Computed values

r2SCAN+U+rVV10 gives tetragonal MoCrBr6 in P42/m a volume per atom of 29.6 Å³ per atom.
r2SCAN+rVV10 gives tetragonal ReScF7 in I4mm a formation energy per atom of -3.05 eV per atom.
r2SCAN gives trigonal U3As2P in P-3m1 a maximum on-site magnetic moment of 2.42 μB and a magnitude of the spin polarization at the Fermi level of 23 %.
HSE06 gives Cs2Te5 in Cmcm a net magnetization of 0.00 μB per atom.
optB86b-vdW gives orthorhombic palladium(I) chloride in Cmcm a volume per atom of 20.8 Å³ per atom.
r2SCAN predicts that hexagonal gallium(III) iodate in P63 has a net magnetization of 0.00 μB per atom.
PBE gives trigonal Au3RbSe2 in P-3m1 a net magnetization of 0.00 μB per atom.
PBE predicts that orthorhombic WV2B4 in Immm has a computed bandgap of 0.00 eV.
r2SCAN gives tetragonal PbGeF8 in P42/m a ΔE for F2 release of 1.46 eV per molecule and a weight fraction released as F2 in the first step of 8.8 %.
PBEsol gives NaMn2CrO6 in C2/c a formation energy per atom of -1.88 eV per atom.
r2SCAN gives trigonal AlBaSiH in P3m1 a volume per atom of 21.2 Å³ per atom.
Experiment gives BaMn2Bi2 (I4/mmm) an ordered moment of 3.83 μB (ThCr2Si2-type, single crystal, for Mn, 4 K, single-crystal neutron diffraction). r2SCAN predicts that BaMn2Bi2 in I4/mmm has a maximum on-site magnetic moment of 4.28 μB, a saturation magnetisation μ_0M_s of 0.00 T and a ferromagnetic stabilization energy relative to the lowest competing magnetic order of -255.7 meV per magnetic atom.
PBE gives orthorhombic Ru3VTa2 in Cmmm a volume per atom of 15.3 Å³ per atom.
r2SCAN+U gives tetragonal lithium manganese dioxide in I41/a a maximum altermagnetic spin splitting of 0.47 eV, an average altermagnetic (AM) splitting of opposite-spin bands of 0.156 eV and an E(lowest non-altermagnetic order) − E(lowest altermagnetic order) of 4.6 meV per magnetic atom.
r2SCAN predicts that rhombohedral ordered Ba0.5Ca0.5ZrO3 in R32 has a volumetric mass density of 5.40 g/cc, an E_hull (compound itself excluded from the hull) of 51 meV/atom and a cohesion energy of 6.80 eV per atom.
PBE predicts that orthorhombic CoCeSi2 in Cmcm has a volumetric mass density of 6.31 g/cc, a cohesion energy of 5.41 eV per atom and an electronic density of states at the Fermi level N(EF) of 0.89 per eV per atom.
PBE gives trigonal ordered Ba0.5Ca0.5AuGe in P-3m1 a volume per atom of 24.8 Å³ per atom.
PBEsol predicts that cubic SnIrHf in F-43m has a net magnetization of 0.00 μB per atom.
r2SCAN predicts that Ag2VO2(PO4) in C2/m has a volumetric mass density of 5.36 g/cc, an E_hull (compound itself excluded from the hull) of -9 meV/atom and a cohesion energy of 4.90 eV per atom.
r2SCAN gives hexagonal Al2Cd5Ti2B2 in P-6m2 a volumetric mass density of 6.58 g/cc, a cohesion energy of 3.47 eV per atom and an electronic density of states at the Fermi level N(EF) of 0.174 per eV per atom.
r2SCAN predicts that Re2SbO6 in C2/c has a volumetric mass density of 9.01 g/cc, an E_hull (compound itself excluded from the hull) of -14 meV/atom, a cohesion energy of 5.47 eV per atom and an electronic density of states at the Fermi level N(EF) of 0.24 per eV per atom.
r2SCAN gives orthorhombic Pb3Pd in Cmce (without spin polarization) a volumetric mass density of 11.57 g/cc, a cohesion energy of 3.32 eV per atom and an electronic density of states at the Fermi level N(EF) of 0.43 per eV per atom.
r2SCAN gives ThPtP in I41md a net magnetization of 0.00 μB per atom.
HSE06 gives tetragonal BaAg2SiTe4 in I-42m a net magnetization of 0.00 μB per atom.
r2SCAN predicts that NaCo4S5 in R-3m has a formation energy per atom of -0.54 eV per atom.
derived from the RPA on formation and cohesion (on PBEsol's orbitals) gives VCoSi in Pnma a mass-specific heat of formation −ΔHf/m from the RPA of 1.154 kJ/g.
r2SCAN predicts that cubic Ni2Ta in Fd-3m has a net magnetization of 0.37 μB per atom.
r2SCAN+DMFT on the frontier bands at 600 K, paramagnetic predicts that tetragonal VTiPb2O6 in I4mm (bands: r2scan, kelvin: 600) has a PM-phase bandgap Eg with the frontier bands treated in DMFT of 2.6 eV, a screened local moment along a single axis in paramagnetic frontier-band DMFT of 1 μB and a z component of the instantaneous local moment in frontier-band DMFT of 1 μB.
PBEsol predicts that tetragonal ZrMgN2 in I41/amd has a volumetric mass density of 5.28 g/cc.
Experimentally, NbSn2 (Fddd) has a density of 8.08 g/cm³. PBE gives NbSn2 in Fddd a volumetric mass density of 8.01 g/cc, an E_hull (compound itself excluded from the hull) of -41 meV/atom, a cohesion energy of 4.57 eV per atom and an electronic density of states at the Fermi level N(EF) of 0.57 per eV per atom.
r2SCAN+U predicts that CsFeTiO4 in I-4 has a net magnetization of 0.00 μB per atom.
r2SCAN gives monoclinic NbRbOF4 in C2 a volumetric mass density of 3.94 g/cc, an E_hull (compound itself excluded from the hull) of 10 meV/atom and a cohesion energy of 5.22 eV per atom.